Computed values

According to DFT (PBEsol), AgYNa$_2$I$_5$Br (P1, triclinic) (remark: without LO-TO splitting) has a highest optical phonon frequency at Γ of 191 cm⁻¹.
According to rVV10, PtHf$_2$Se$_3$Te$_3$ (Cm, monoclinic) (uniaxial strain ε = -3% along [010]) has a V/N of 27.2 Å³/atom.
Experiment gives Sc2Si2O7 (C2/m) a density of 3.39 g/cm³ and a = 6.503, b = 8.498, c = 4.682 Å (structure refinement, on the paper's own axes). According to DFT (PBEsol), thortveitite (Sc$_2$Si$_2$O$_7$) (C2/m, monoclinic) has a crystallographic density D$_x$ of 3.387 g/cm^3, an average nearest-neighbor distance of 1.715 Å, a unit cell dimension a of 6.487 Å, a b of 8.502 Å, a c lattice constant of 4.702 Å and a β (conventional cell) of 102.6 deg.
According to hybrid DFT (HSE06), NiAgScMg (F$\bar{4}$3m, cubic) has a ΔH$_f$ of -0.25 eV/atom.